Calculated properties

MoPd3 [#139] | RPA@PBEsol (remark: doubtful: it includes the strain energy of another functional's geometry) | formation energy: -0.10 eV per atom
V4SnB2Se [#187] | PBEsol | volume: 12.9 Å³ per atom
Ba4Cu [#221] | SG4 | formation energy: 0.07 eV per atom
In5GaSe3S3 [#156], +2.25% (0001) biaxial strain | r2SCAN+D3(BJ) | energy relative to the unstrained cell: 7.922 meV/atom | mean in-plane stress, positive in tension: 2.011 GPa
CrRu3 [#221] | r2SCAN | volume: 13.1 Å³ per atom
NiYSe [#38] | r2SCAN+rVV10 | volume: 17.9 Å³ per atom
Cu2GaAlO4 [Pmma] | PET-OMAD-S (machine-learned potential) | lowest optical phonon at the zone centre (negative if imaginary): 57.63 cm⁻¹ | mean lattice thermal conductivity at 300 K: 18.97 W/(m K) | mean lattice thermal conductivity at 300 K with a single isotope of each element: 19.21 W/(m K)
B2 CoAl [#221], +3% (111) biaxial strain | r2SCAN | lattice constant a: 2.870 Å | density: 6.043 g/cm³ | mean distance to the nearest neighbour: 2.418 Å | shortest distance from Co to its first shell of neighbours: 2.418 Å | longest distance from Co to its first shell of neighbours: 2.507 Å | strain normal to the (111) plane: -1.117 % [measured: unstrained CoAl (CsCl type, Pm-3m): a = 2.86 Å; unstrained CoAl (B2, Pm-3m): density 6.14 g/cm³ (from lattice parameters)]
Y2LuAlO [#123], under an applied pressure of 5 GPa | PBEsol | lowest optical phonon at the zone centre (negative if imaginary): 125.8 cm⁻¹
Y2Sc6C [#225] | PBEsol | lowest optical phonon at the zone centre (negative if imaginary): 67.58 cm⁻¹ | electron-phonon coupling constant λ: 0.593 | electrons' mean free path at 300 K: 1.695 nm
Ga2Se2Te [#109], uniaxial strain ε = +1% along [001] | PET-OMat-S (machine-learned potential) | volume: 30.5 Å³ per atom [measured: unstrained Ga2Se2Te (I41md): volume 28.26 Å³/atom (diffraction)]
stannite Cu2HgGeS4 [I-42m], -2.25% uniaxial strain along [110], other dimensions held | MACE-MPA-0 (machine-learned potential) | energy relative to the unstrained cell: 3.628 meV/atom | uniaxial stress, positive in tension: -2.555 GPa
HfSnTe4 [#156] | rVV10 | density of states within about 0.2 eV of the Fermi level: 0.397 states/eV per atom | shear modulus (Hill average): 9.34 GPa | Young's modulus (Hill average): 25.18 GPa | elastic constant C11: 59.41 GPa | elastic constant C12: 28.17 GPa | elastic constant C13: 15.71 GPa
Sc4BiAs2Te [#65] | PBEsol | bulk modulus: 79 GPa
Ge9C [R3m] | PBEsol | volume: 20.7 Å³ per atom
Y4AsTe3 [#65] | LDA | formation energy: -1.52 eV per atom
Ti4Cr [#87], -3% (001) biaxial strain | BLYP | volume: 15.9 Å³ per atom
Sr2Zn2In2GaPb3 [#5] | PBEsol | formation energy: -0.24 eV per atom
W2CoIr3 [#166] | MS-PBEl (remark: not the ground state) | net magnetic moment: 0.31 μB per atom
Rb3Li2I5 [#71] | LDA (remark: doubtful: it includes the strain energy of another functional's geometry) | formation energy: -1.63 eV per atom
Ba2Tl2O5 [#46], -1.2% (001) biaxial strain | r2SCAN (remark: without LO-TO splitting) | highest zone-center phonon frequency: 587 cm⁻¹
Ag2BiGaTe4 [#82] | HSE06 | theoretical smallest direct gap: 1.662 eV | hole mass (harmonic mean over directions): 0.499 m_e | elastic constant C11: 47.14 GPa | elastic constant C12: 32.78 GPa | elastic constant C13: 33.92 GPa | elastic constant C33: 49.70 GPa
Sn2GeSi [#156], -0.75% (11-20) biaxial strain | PBEsol | volume: 27.4 Å³ per atom
CaCd2GeSi [I4mm], on the lattice of CaAg2GeSi | OFR2 | theoretical band gap: 0.00 eV